1. Au2CdSiS2Se2 in Fmm2, no. 42: MACE-MPA-0 (machine-learned potential) (remark: without LO-TO splitting) highest phonon wavenumber at q = 0 (without LO–TO splitting) 415 cm^-1
2. In2ZrC in P63/mmc: PET-OMAD-S (machine-learned potential) (remark: doubtful: it relaxed to a cell whose proportions differ from the given one's by over 8%; without LO-TO splitting) highest phonon wavenumber at q = 0 (without LO–TO splitting) 390 cm^-1
3. intermetallic SrCaRh2In8 in Pmm2, no. 25: PET-OMat-S (machine-learned potential) (remark: without LO-TO splitting) highest phonon wavenumber at q = 0 (without LO–TO splitting) 236 cm^-1
4. Zn3STe2 in P1, no. 1: PET-OMat-S (machine-learned potential) (remark: without LO-TO splitting) highest phonon wavenumber at q = 0 (without LO–TO splitting) 280 cm^-1
5. intermetallic TaNbPd in P4/nmm, no. 129: PET-OMat-S (machine-learned potential) (remark: without LO-TO splitting) highest phonon wavenumber at q = 0 (without LO–TO splitting) 234 cm^-1
6. BaPd4O8 in R-3m: SevenNet-l3i5 (machine-learned potential) (remark: without LO-TO splitting) highest phonon wavenumber at q = 0 (without LO–TO splitting) 541 cm^-1
7. C20H14F4O4 in P-1, at 1 GPa: r2SCAN+D3(BJ) (remark: without LO-TO splitting) highest phonon wavenumber at q = 0 (without LO–TO splitting) 3261 cm^-1
8. C6H6In2F2O4 in P-1, no. 2: SevenNet-0+D3(BJ) (machine-learned potential) (remark: without LO-TO splitting) highest phonon wavenumber at q = 0 (without LO–TO splitting) 3310 cm^-1
9. Ga2PAs in Cm: DFT (PBEsol) (remark: without LO-TO splitting) highest phonon wavenumber at q = 0 (without LO–TO splitting) 362 cm^-1
10. intermetallic Nb5Mo4 in P-3m1, no. 164: DFT (PBEsol) (remark: without LO-TO splitting) highest phonon wavenumber at q = 0 (without LO–TO splitting) 249 cm^-1
11. intermetallic TaPd8 in I4/mmm, no. 139: DFT (PBEsol) (remark: without LO-TO splitting) highest phonon wavenumber at q = 0 (without LO–TO splitting) 219 cm^-1
12. Ba5Hg in C2/m: PET-OMat-S (machine-learned potential) (remark: without LO-TO splitting) highest phonon wavenumber at q = 0 (without LO–TO splitting) 78 cm^-1
13. COS in R3m, at 2 GPa: DFT-LDA (remark: without LO-TO splitting) highest phonon wavenumber at q = 0 (without LO–TO splitting) 2029 cm^-1; vs observed: COS (R3m): highest zone-centre phonon = 2004 cm⁻¹ (film, 65 K, infrared transmission at normal incidence)
14. strontium bismuth selenide Sr2Bi2Se7 in Imma, no. 74: SevenNet-0 (machine-learned potential) (remark: without LO-TO splitting) highest phonon wavenumber at q = 0 (without LO–TO splitting) 163 cm^-1
15. LaEuAg2Cu2Ge4 in C222, no. 21: SevenNet-0 (machine-learned potential) (remark: without LO-TO splitting) highest phonon wavenumber at q = 0 (without LO–TO splitting) 226 cm^-1
16. UHg2 in P6/mmm, +2.4% biaxial strain in the (0001) plane: MACE-MPA-0 (machine-learned potential) (remark: without LO-TO splitting) highest phonon wavenumber at q = 0 (without LO–TO splitting) 103 cm^-1